DFT (r2SCAN) run on GaAl4As5 (I-4) finished: isotropic aggregate V_P = 5.829 km s⁻¹, polycrystalline shear wave velocity = 3.368 km s⁻¹, Debye temperature (elastic) = 392.2 K
SevenNet-0 (machine-learned potential) run on Ag7Zn (Fm-3m) finished: isotropic aggregate V_P = 3.329 km s⁻¹, polycrystalline shear wave velocity = 1.227 km s⁻¹, Debye temperature (elastic) = 159.2 K
PET-OMat-S (machine-learned potential) run on Ni2Nb (Fd-3m) finished: isotropic aggregate V_P = 5.902 km s⁻¹, polycrystalline shear wave velocity = 3.090 km s⁻¹, Debye temperature (elastic) = 437.7 K
DFT (r2SCAN) run on Sc4P3Bi (Pm-3m), fixed Y4P3Bi cell finished: isotropic aggregate V_P = 4.690 km s⁻¹, polycrystalline shear wave velocity = 3.000 km s⁻¹, Debye temperature (elastic) = 335.0 K
DFT-PBEsol run on In3Ga2AlP6 (Pm) finished: isotropic aggregate V_P = 5.497 km s⁻¹, polycrystalline shear wave velocity = 3.069 km s⁻¹, Debye temperature (elastic) = 359.5 K
GFN1-xTB (tight binding) run on Ru (Fm-3m) finished: isotropic aggregate V_P = 5.920 km s⁻¹, polycrystalline shear wave velocity = 3.570 km s⁻¹, Debye temperature (elastic) = 487.1 K [experimental value: Ru (hcp, P63/mmc): longitudinal speed of sound = 6530 m/s, or 6.53 km/s (293 K), transverse speed of sound = 3740 m/s; Ru (hexagonal, P63/mmc): Debye temperature = 600 K (approximate)]
PET-OMat-S (machine-learned potential) run on FeTa7 (Im-3m) finished: isotropic aggregate V_P = 3.861 km s⁻¹, polycrystalline shear wave velocity = 1.547 km s⁻¹, Debye temperature (elastic) = 201.8 K
hybrid DFT (HSE06) run on Pd2PtCo (Pmmm) finished: isotropic aggregate V_P = 4.420 km s⁻¹, polycrystalline shear wave velocity = 2.095 km s⁻¹, Debye temperature (elastic) = 287.1 K
MACE-MPA-0 (machine-learned potential) run on Co5NiSe8 (F-43m) finished: isotropic aggregate V_P = 4.717 km s⁻¹, polycrystalline shear wave velocity = 2.377 km s⁻¹, Debye temperature (elastic) = 305.8 K
MACE-MPA-0 (machine-learned potential) run on Sn3Y (Pm-3m), fixed USn3 cell finished: isotropic aggregate V_P = 3.801 km s⁻¹, polycrystalline shear wave velocity = 1.623 km s⁻¹, Debye temperature (elastic) = 186.3 K [experimental value: unstrained Sn3Y (Pm-3m): Debye temperature = 210 K (calorimetric)]
PET-OMat-S (machine-learned potential) run on InCo2Mn (Fm-3m) finished: isotropic aggregate V_P = 4.993 km s⁻¹, polycrystalline shear wave velocity = 2.613 km s⁻¹, Debye temperature (elastic) = 367.3 K
PET-OMat-S (machine-learned potential) run on TiSb (P2_13) finished: isotropic aggregate V_P = 5.022 km s⁻¹, polycrystalline shear wave velocity = 2.752 km s⁻¹, Debye temperature (elastic) = 337.4 K
SevenNet-0 (machine-learned potential) run on Al2Ti6O (Fm-3m) finished: isotropic aggregate V_P = 6.738 km s⁻¹, polycrystalline shear wave velocity = 2.754 km s⁻¹, Debye temperature (elastic) = 376.1 K
DFT (LDA) run on antifluorite Mg2Ge finished: isotropic aggregate V_P = 6.013 km s⁻¹, polycrystalline shear wave velocity = 3.746 km s⁻¹, Debye temperature (elastic) = 447.0 K [experimental value: Debye temperature = 492 K (single crystal, from elastic constants)]
SG4 run on BeZn3Se2Te2 (Pmm2) finished: isotropic aggregate V_P = 4.236 km s⁻¹, polycrystalline shear wave velocity = 2.281 km s⁻¹, Debye temperature (elastic) = 264.5 K
SevenNet-l3i5 (machine-learned potential) run on Ta4Li3CsO12 (Im-3) finished: isotropic aggregate V_P = 5.696 km s⁻¹, polycrystalline shear wave velocity = 3.596 km s⁻¹, Debye temperature (elastic) = 516.5 K
PET-OMat-S (machine-learned potential) run on GaCoOsZr (F-43m), fixed ZrFeCoGa cell finished: isotropic aggregate V_P = 5.727 km s⁻¹, polycrystalline shear wave velocity = 2.801 km s⁻¹, Debye temperature (elastic) = 390.6 K
PET-OMat-S (machine-learned potential) run on Co7Sn (Fm-3m) finished: isotropic aggregate V_P = 5.280 km s⁻¹, polycrystalline shear wave velocity = 2.819 km s⁻¹, Debye temperature (elastic) = 409.9 K
PET-MAD-S 1.6 (machine-learned potential) run on LiRa2ReO6 (Fm-3m) finished: isotropic aggregate V_P = 3.867 km s⁻¹, polycrystalline shear wave velocity = 2.590 km s⁻¹, Debye temperature (elastic) = 352.0 K
DFT-PBEsol run on Ni4PtFe3 (C2/m) finished: isotropic aggregate V_P = 5.671 km s⁻¹, polycrystalline shear wave velocity = 2.991 km s⁻¹, Debye temperature (elastic) = 442.4 K
DFT-PBEsol run on AlPt2Cr (P4/mmm) finished: isotropic aggregate V_P = 4.942 km s⁻¹, polycrystalline shear wave velocity = 2.688 km s⁻¹, Debye temperature (elastic) = 367.9 K
DFT-PBEsol run on RhVTa5Sb (Pmm2) finished: isotropic aggregate V_P = 4.658 km s⁻¹, polycrystalline shear wave velocity = 2.316 km s⁻¹, Debye temperature (elastic) = 301.6 K
SevenNet-0 (machine-learned potential) run on Cd7Ru3 (Im-3m) finished: isotropic aggregate V_P = 3.364 km s⁻¹, polycrystalline shear wave velocity = 1.537 km s⁻¹, Debye temperature (elastic) = 185.1 K
PET-OMAD-S (machine-learned potential) run on rock-salt InAs finished: isotropic aggregate V_P = 3.858 km s⁻¹, polycrystalline shear wave velocity = 1.941 km s⁻¹, Debye temperature (elastic) = 229.1 K [experimental value: InAs (F-43m): longitudinal speed of sound = 4.2 km/s, transverse speed of sound = 2.35 km/s, Debye temperature = 249 K (bulk value)]